formula, symmetry, system, theory, remark, result, experimental value
VGaO3, R-3, -, DFT-PBEsol, without LO-TO splitting, top optical phonon 663 cm⁻¹, -
ordered Sr0.75Ca0.25O, P-43m, -, DFT-PBEsol, -, longitudinal speed of sound in a polycrystal 4.881 km/s; transverse speed of sound in a polycrystal 2.016 km/s; elastic Debye temperature 249.4 K, -
fluorite-type CoSi2, Fm-3m, +2% biaxial strain in the (001) plane, OFR2, -, volume 12.7 Å³ per atom, unstrained CoSi2 (Fm-3m): volume 12.87 Å³/atom (diffraction)
NbIn2LiO6, R3, -, HSE06+BSE, -, refractive index at 589 nm with excitons 2.242, -
ScLuN2, Cmmm, -, DFT-PBEsol, -, elastic Debye temperature 616.1 K, -
AuAgLaMg, R3m, -, DFT (r2SCAN), -, resistivity from phonons at 300 K (in the basal plane) 18.02 μΩ cm; resistivity from phonons at 300 K (along c) 40.74 μΩ cm; electron-phonon coupling constant λ 0.465; electrons' mean free path at 300 K 5.883 nm, -
AlAg2Ca3, P4/mmm, -, DFT-PBEsol, -, volume 24.4 Å³ per atom, -
magnesium peroxide, Pa-3, -, G0W0+BSE, -, binding energy of the lowest direct exciton 3.362 eV; energy of the lowest bright exciton 7.715 eV; refractive index at 589 nm with excitons 1.635, -